DFT results

monoclinic CLa6O5 (space group C2/m) / r2SCAN / width of the photon-energy range with hyperbolic dispersion: 0.00 eV / avg. Im ε_inter for λ from 800 to 2500 nm: 3.0
Rb2Cu2CrTe4 (space group C2/m) / r²SCAN+rVV10 / D(E_F): 0.28 per eV per atom
cubic Cs2NaTlBr6 (cesium sodium thallium bromide) (space group Fm-3m) / r²SCAN+rVV10 / occupation n_5p per Cs atom: 6.0 / band center ε_5p − E_VBM of occupied Cs states: -6.49 eV / occupation n_6s per Tl atom: 1.1 / band center ε_6s − E_VBM of occupied Tl states: -5.71 eV / occupation n_6p per Tl atom: 1.4 / occupation n_4p per Br atom: 5.5
tetragonal intermetallic MgPd3Au12 (space group P4/mmm) / r2SCAN / occupation n_4d per Pd atom: 9.5 / normalized first moment of the occupied Pd 4d projected density of states about E_F: -2.04 eV / occupation n_5d per Au atom: 9.8 / normalized first moment of the occupied Au 5d projected density of states about E_F: -4.28 eV
triclinic Ba6Nb2O11 (barium niobium oxide) (space group P1) / r2SCAN / single-crystal elastic constant C45: 2.0 GPa / single-crystal elastic constant C46: -0.6 GPa / single-crystal elastic constant C56: -0.2 GPa
monoclinic C3GaNSi3 (space group Pm) / GW (G0W0@r²SCAN) / calculated direct band gap: 4.58 eV / QP renormalization factor Z_VBM: 0.80 / quasiparticle weight at the conduction band minimum: 0.83 / calculated band gap with SOC: 3.94 eV / calculated lowest direct energy gap with spin–orbit effects: 4.58 eV
tetragonal Ni6SeSnTe (space group I4mm) / r2SCAN / bulk modulus B: 129 GPa
monoclinic Ba2InBiSb (barium indium bismuth antimonide) (space group P21/m), 121Sb Mössbauer effect / r²SCAN+rVV10 / Sb isomer shift relative to InSb: 0.84 mm/s / quadrupolar coupling constant at the Sb nucleus: -8.80 mm/s / Sb-site V_zz: 20.1 ×10²¹ V/m² / (V_xx − V_yy)/V_zz at the Sb site: 0.04
tetragonal intermetallic Sr2GaBi5 (space group I4mm) / r²SCAN+rVV10 / calculated VBM–CBM gap: 0.00 eV
orthorhombic intermetallic BaSr3Pt (space group Pmn21) / r²SCAN+rVV10 / D(E_F): 0.57 per eV per atom
orthorhombic intermetallic Y3Ru3Al (space group Cmcm) / r2SCAN / R at λ = 450 nm: 54 % / R at λ = 550 nm: 55 % / R at λ = 633 nm: 58 % / R at λ = 650 nm: 58 %
FrYbCdTe3 (space group Cmcm) / r²SCAN+rVV10 / Fr-site V_zz: 10.7 ×10²¹ V/m² / (V_xx − V_yy)/V_zz at the Fr site: 0.02 / Cd-site V_zz: -5.15 ×10²¹ V/m² / (V_xx − V_yy)/V_zz at the Cd site: 0.43
monoclinic Br2HgO2Sr2 (space group C2/m) / r2SCAN / electron effective mass along a direction 9° from [100]: 0.44 m0 / effective electron mass at 9° to the ab-plane normal: 0.54 m0 / m_e* along b: 0.59 m0
La2MgAl (space group P4/mmm) / r2SCAN / (ρλ)_max (worst transport axis): 27.5 ×10⁻¹⁶ Ω m²
rhombohedral KBiZn2Cl8 (potassium bismuth zinc chloride) (space group R-3) / r²SCAN+rVV10 shifted to the HSE06 gap / refractive index n (λ → ∞): 1.88 / optical permittivity ε_opt: 3.52 / 589 nm refractive index: 1.93 / optical anisotropy Δn in the long-wavelength limit: 0.011 / birefringence at a wavelength of 589 nm: 0.013 / Abbe no.: 24
TbMg2 (space group P63/mmc) / r2SCAN / imaginary part of the dielectric constant due to interband transitions at 3 eV: 11 / imaginary part of the dielectric constant due to interband transitions at 5 eV: 5.5
Ag4GaAl (space group P-1) / r2SCAN / magnitude of C_Q(Al): 1.81 MHz / highest nuclear quadrupole resonance frequency of aluminum: 0.501 MHz
monoclinic Ba3HfP3 (barium hafnium phosphide) (space group P21/c) / r²SCAN+rVV10 / free-carrier plasma frequency: 0.48 eV / root mean square (RMS) electron velocity on the Fermi surface: 1.20 ×10⁵ m/s / electrical resistivity times electron MFP: 278 ×10⁻¹⁶ Ω m² / minimum unscreened plasma frequency: 0.39 eV / largest intraband plasma frequency: 0.59 eV / figure of merit ρλ along the optimal transport axis: 200 ×10⁻¹⁶ Ω m²
monoclinic intermetallic Fe5Pd5Pt2 (space group C2/m) / r2SCAN / mean Bader basin volume V_Bader of Fe: 10.7 Å3 / mean Bader basin volume V_Bader of Pd: 15.9 Å3 / mean Bader basin volume V_Bader of Pt: 18.4 Å3
monoclinic NaMgTiCl6 (sodium magnesium titanium chloride) (space group C2/c) / HSE06 / calculated direct band gap: 2.69 eV
monoclinic K2Na3AuO4 (potassium sodium gold oxide) (space group C2/m) / r²SCAN shifted to the HSE06 gap / absorption threshold for vertical transitions at α = 1 μm⁻¹: 3.79 eV / calculated offset of the absorption onset above the band gap: 0.51 eV / absorption threshold for vertical transitions at α = 10 μm⁻¹: 4.56 eV / direct-transition absorption coefficient α(589 nm): 0.00 per μm / ideal solar cell efficiency for a 0.5 μm thick absorber with direct absorption only: 0.4 %
orthorhombic WRhB (tungsten rhodium boride) (space group Cmcm) / r2SCAN / W-site V_zz: 12.5 ×10²¹ V/m² / (V_xx − V_yy)/V_zz at the W site: 0.36 / Rh-site V_zz: -3.48 ×10²¹ V/m² / (V_xx − V_yy)/V_zz at the Rh site: 0.42 / B-site V_zz: 0.39 ×10²¹ V/m² / (V_xx − V_yy)/V_zz at the B site: 0.60
monoclinic In2Te3 (indium telluride) (space group Cc) / HSE06 / calculated VBM–CBM gap: 1.21 eV [experiment: In2Te3 (F-43m): band gap 1.2 eV]
orthorhombic Ru3Al2Ge (ruthenium aluminum germanide) (space group Cmmm) / r2SCAN / heat of formation: -0.60 eV/atom
cubic Rb2SnCl6 (rubidium tin chloride) (space group Fm-3m) / HSE06 / calculated direct band gap: 3.80 eV / calculated band gap with SOC: 3.77 eV / calculated lowest direct energy gap with spin–orbit effects: 3.77 eV [experiment: optical gap 4.42 eV (powder, diffuse reflectance)]
trigonal BaScOsO6 (barium scandium osmium oxide) (space group P312) / r2SCAN / real part of the dielectric constant at a wavelength of 633 nm: 7.2 / imaginary part of the dielectric function at 633 nm: 0.12
Mg2Ag6Al (space group P42/mnm) / r2SCAN / Mg-site V_zz: -0.10 ×10²¹ V/m² / (V_xx − V_yy)/V_zz at the Mg site: 0.28 / magnitude of C_Q(Mg): 0.488 MHz / highest nuclear quadrupole resonance frequency of magnesium: 0.144 MHz / Al-site V_zz: -1.04 ×10²¹ V/m² / (V_xx − V_yy)/V_zz at the Al site: 0.29
tetragonal YZrSb (yttrium zirconium antimonide) (space group I4/mmm) / r²SCAN+rVV10 / free-carrier plasma frequency: 3.26 eV / root mean square (RMS) electron velocity on the Fermi surface: 3.27 ×10⁵ m/s / electrical resistivity times electron MFP: 17.5 ×10⁻¹⁶ Ω m² / minimum unscreened plasma frequency: 2.52 eV / largest intraband plasma frequency: 3.58 eV / figure of merit ρλ along the optimal transport axis: 14.8 ×10⁻¹⁶ Ω m²
monoclinic Sc2Ti3Ge4 (scandium titanium germanide) (space group P21/c) / r2SCAN / (ρλ)_max (worst transport axis): 26.2 ×10⁻¹⁶ Ω m² / current spin polarization: 19 %
stibivanite-2O (O5Sb2V) / r²SCAN+U / single-crystal elastic constant C44: 12.2 GPa / single-crystal elastic constant C55: 27.1 GPa / single-crystal elastic constant C66: 36.1 GPa
LaPdAu2 (space group Cmcm) / r2SCAN / D(E_F): 0.33 per eV per atom
orthorhombic intermetallic FeIr5 (space group Amm2), 193Ir Mössbauer effect / r2SCAN / mean isomer shift δ with respect to metallic iridium: 0.15 mm/s